DFT results

## Ta₂Au₃ (space group #139)
r²SCAN results
ρ: 18.18 g/cm3
average nearest-neighbor distance ⟨dNN⟩: 2.873 Å
unit-cell parameter a: 2.910 Å
c: 20.55 Å
average Ta-site bond length (12 nearest neighbors): 2.894 Å

## C₁₈H₁₆N₂S₄ (space group #2)
r²SCAN results
remark: doubtful: it includes the strain energy of another functional's geometry
formation energy: -0.01 eV atom⁻¹

## BN (space group P-6m2), +3% uniaxial strain along [1-100]
HSE06+BSE results
ground-state direct-exciton binding energy: 0.642 eV
lowest bright exciton energy: 5.010 eV
refractive index n at 589 nm with electron-hole interaction: 2.195
measured: unstrained BN (hexagonal, P63/mmc): exciton binding energy 130 meV, or 0.13 eV; unstrained BN (zincblende, F-43m): refractive index 2.1 (300 K)

## C6H14N4O6 (space group P21/c)
SG4 results
remark: doubtful
harmonic mean of the directional hole effective masses: 6.149 mₑ

## BaTl₂O₄ (space group #63), +1.5% uniaxial deformation along [001], cell otherwise fixed
GGA-PBEsol results
mean density of states in a window of roughly ±0.4 eV centred on EF: 0.266 states/eV per atom
elastic strain energy: 1.653 meV atom⁻¹
uniaxial stress (tension positive): 2.458 GPa

## V6WFe (space group P4/mmm)
SevenNet-l3i5 (machine-learned potential) results
remark: without LO-TO splitting
highest phonon wavenumber at q = 0 (without LO–TO splitting): 263 cm-1

## ReIr₈ (space group #139)
HSE12 results
theoretical band gap Eg: 0.00 eV

## Fe₉Al₃O₂ (space group #164)
GGA-PBEsol results
mean density of states in a window of roughly ±0.4 eV centred on EF: 1.104 states/eV per atom
spin polarisation in the vicinity of the Fermi level: -34.74 %
maximum spin magnetic moment on a single atom: 1.968 Bohr magnetons

## PuRh₂Si₂ (space group #139)
PBEsol+SOC results
remark: not the ground state
mean density of states in a window of roughly ±0.2 eV centred on EF: 1.509 states/eV per atom
maximum spin magnetic moment on a single atom: 4.532 Bohr magnetons
magnitude of the largest atomic orbital magnetic moment: 2.585 Bohr magnetons

## lanthanum zirconium oxide (space group #4)
r²SCAN results
mean atomic volume: 14.4 Å^3/atom
measured: La2Zr2O7 (Fd-3m): volume 14.35 Å³/atom (diffraction)

## Li5SbO4 (space group C2/m)
WC results
remark: doubtful: it includes the strain energy of another functional's geometry
formation energy: -1.61 eV atom⁻¹

## MgY₂HfO₆ (space group #148)
SevenNet-l3i5 (machine-learned potential) results
bulk modulus B0: 100 GPa

## BeCd₅Te₆ (space group #156), under biaxial strain of +2.4% in the (112̄0) plane
PBE0-1/3 results
theoretical band gap Eg: 2.56 eV

## Sc3Au2Ga (space group P4/mmm)
GGA-PBEsol results
c33: 134.4 GPa
c44: 57.76 GPa
Poisson's ratio (Voigt–Reuss–Hill average): 0.326
polycrystalline longitudinal elastic wave velocity vl: 4.250 km/s
aggregate shear-wave velocity VS: 2.157 km/s
Debye temperature from elastic wave velocities: 271.2 K

## 2H-YCuO₂ (space group #194), under biaxial strain of -4.5% in the (0001) plane
DFT-LDA results
me*: 0.63 mₑ

## NbW₂Mo₈ (space group #12), under biaxial strain of +2.4% in the (001) plane
rev-vdW-DF2 results
mean density of states in a window of roughly ±0.4 eV centred on EF: 0.603 states/eV per atom

## Ti₃SiC₄ (space group #187), using the Ge₃SiC₄ cell parameters
r²SCAN+rVV10 results
average nearest-neighbor distance ⟨dNN⟩: 1.864 Å
average Ti-site bond length (3 nearest neighbors): 1.872 Å

## Ba₂BO₃Br (space group #150)
GGA-PBEsol results
formation energy: -2.71 eV atom⁻¹

## In₃GaAsSb₃ (space group #160), under biaxial strain of -0.8% in the (101̄0) plane
GGA-PBEsol results
strain perpendicular to the (101̄0) plane: 0.666 %

## BaSrSc₄O₈ (space group #216)
OFR2 results
mean atomic volume: 14.5 Å^3/atom

## ordered Hf₀.₂₅Zr₀.₇₅Si₂ (space group #8), Cm atomic arrangement
r²SCAN results
mean density of states in a window of roughly ±0.4 eV centred on EF: 0.252 states/eV per atom

## ScS₄ (space group #124)
GGA-PBEsol results
polycrystalline shear modulus in the Voigt-Reuss-Hill approximation: 37.57 GPa
isotropic Young's modulus in the Voigt–Reuss–Hill (VRH) scheme: 91.06 GPa
c11: 127.8 GPa
c12: 31.97 GPa
c13: 17.45 GPa
c33: 93.43 GPa

## VZr3Se5Te3 (space group P3m1)
HSE results
theoretical band gap Eg: 0.00 eV

## Nb₃SnGe₅ (space group #5)
HSE results
theoretical band gap Eg: 0.00 eV

## MgTiCl₆ (space group #148)
HSE results
mean atomic volume: 23.2 Å^3/atom

## AuTlI₄ (space group #12)
HSE results
theoretical band gap Eg: 1.34 eV

## Pd₃Pt₂Ni₃ (space group #160), P = 8 GPa
r²SCAN results
mean density of states in a window of roughly ±0.2 eV centred on EF: 0.610 states/eV per atom
spin polarisation in the vicinity of the Fermi level: -33.63 %
maximum spin magnetic moment on a single atom: 1.050 Bohr magnetons

## CdMoN2 (space group P63mc), -0.5% uniaxial strain along [0001]
GGA-PBEsol results
mean density of states in a window of roughly ±0.2 eV centred on EF: 0.147 states/eV per atom
elastic strain energy: 0.560 meV atom⁻¹
uniaxial stress (tension positive): -2.033 GPa

## BaScPd₂Sb₂ (space group #164)
vdW-DF-cx results
theoretical band gap Eg: 0.00 eV

## Cd₃MgZn₂Se₅Te (space group #8)
GGA-PBEsol results
me*: 0.08 mₑ

## V10Ru (space group C2/m), -1% biaxial strain in the (001) plane
HSE results
mean atomic volume: 12.9 Å^3/atom

## SnTe (space group Pnma)
r²SCAN results
optical absorption threshold at 10 per micron: 1.282 eV
reflectance (589 nm): 53.11 %
refractive index at 589 nm: 4.799
589 nm extinction coefficient: 2.704
refractive index at 193 nm: 0.963
193 nm extinction coefficient: 1.836
measured: SnTe (Fm-3m): refractive index 6.5 (at 1000 nm, 298 K)